According to DFT (PBEsol), In₄Al₂As₃Sb₃ [P3m1] (using the In₄Al₂P₃Sb₃ cell parameters) (remark: without LO-TO splitting) has a highest Γ-point phonon frequency of 370 cm-1.

According to optB88-vdW, SrAuSF [P4/nmm] (remark: without LO-TO splitting) has a highest Γ-point phonon frequency of 306 cm-1.

According to SevenNet-0 (machine-learned potential), Cs₂RbMg₃H₉ [R-3m] (-3% strain along [11-20], no Poisson relaxation) (remark: without LO-TO splitting) has a highest Γ-point phonon frequency of 1114 cm-1.

At the r2SCAN meta-GGA level, Hf₂SnSb₃ [P-4m2] ((100) in-plane biaxial strain of +2.25%) (remark: without LO-TO splitting) shows a highest Γ-point phonon frequency of 193 cm-1.

According to MACE-MPA-0 (machine-learned potential), BaGaAlSe₄ [P4/nbm] (remark: without LO-TO splitting) has a highest Γ-point phonon frequency of 369 cm-1.

At the SevenNet-0 (machine-learned potential) level, WCo2 [Immm] (remark: without LO-TO splitting) shows a highest Γ-point phonon frequency of 243 cm-1.

According to DFT (PBEsol), RbMg₄P₂As [P4/mmm] (remark: without LO-TO splitting) has a highest Γ-point phonon frequency of 346 cm-1.

According to r2SCAN meta-GGA, Cs₂SCl₄IBr [I4mm] (remark: without LO-TO splitting) has a highest Γ-point phonon frequency of 317 cm-1.

According to DFT (PBEsol), Cu₄Zn₂Si₂Se₅S₃ [P1] (+4.5% [001]/[100] shear strain) (remark: without LO-TO splitting) has a highest Γ-point phonon frequency of 471 cm-1.

At the r2SCAN meta-GGA level, YCo₂Ge₂ [I4/mmm] (remark: without LO-TO splitting) shows a highest Γ-point phonon frequency of 306 cm-1.

Measurements on InSe (gamma (layered), R3m) find a highest zone-centre phonon of 227 cm⁻¹ (Raman). At the r2SCAN+D3(BJ) level, InSe [C2/m] (remark: without LO-TO splitting) shows a highest Γ-point phonon frequency of 233 cm-1.

At the DFT (PBEsol) level, Sc₂InAlN₄ [R3m] (remark: without LO-TO splitting) shows a highest Γ-point phonon frequency of 674 cm-1.

At the EAM (force field) level, Au₄Pd₃ [I4/mmm] (remark: without LO-TO splitting) shows a highest Γ-point phonon frequency of 175 cm-1.

According to DFT (PBEsol), ZrTa₂CN₂ [I4mm] (remark: without LO-TO splitting) has a highest Γ-point phonon frequency of 651 cm-1.

According to DFT (PBEsol), Mg₃HgSe₄ [P-43m] (remark: without LO-TO splitting) has a highest Γ-point phonon frequency of 294 cm-1.

At the HSE06+D3(BJ) level, MgCd₂Cl₆ [C2/m] (remark: without LO-TO splitting) shows a highest Γ-point phonon frequency of 306 cm-1.

At the DFT (PBEsol) level, Ni₂AuCu [P4/mmm] (remark: without LO-TO splitting) shows a highest Γ-point phonon frequency of 255 cm-1.

At the MACE-MPA-0 (machine-learned potential) level, CrNi₃S₄ [P-43m] (remark: without LO-TO splitting) shows a highest Γ-point phonon frequency of 395 cm-1.

According to Hartree-Fock, Zn₃V₂O₈ [P-1] (at p = 5 GPa) (remark: without LO-TO splitting) has a highest Γ-point phonon frequency of 1046 cm-1.

According to DFT (PBEsol), Mg₃Pt₂Au [P4/mmm] ((110) in-plane biaxial strain of +1.5%) (remark: without LO-TO splitting) has a highest Γ-point phonon frequency of 308 cm-1.

At the DFT (PBEsol) level, InGa₄AlSb₆ [P3m1] (-1.5% [11-20] uniaxial strain) (remark: without LO-TO splitting) shows a highest Γ-point phonon frequency of 319 cm-1.

At the r2SCAN meta-GGA level, SnPb3S3Se [Pmmm] (remark: without LO-TO splitting) shows a highest Γ-point phonon frequency of 204 cm-1.

According to DFT (PBEsol), Mg6Zn2N [Fm-3m] (remark: without LO-TO splitting) has a highest Γ-point phonon frequency of 485 cm-1.

At the DFT (PBEsol) level, Zn₅AuCu₂ [I4/mmm] (remark: without LO-TO splitting) shows a highest Γ-point phonon frequency of 230 cm-1.